La2CuO4 (Fmmm): theory against experiment

Volume
- lab: 13.65 Å³/atom (diffraction)
- calculated, MACE-MPA-0 (machine-learned potential): 14.67 Å³/atom
- calculated, PBE+U: 14.55 Å³/atom
- calculated, PET-OMat-S (machine-learned potential): 14.57 Å³/atom
- calculated, DFT (PBEsol): 14 Å³/atom
- calculated, revPBE: 14.94 Å³/atom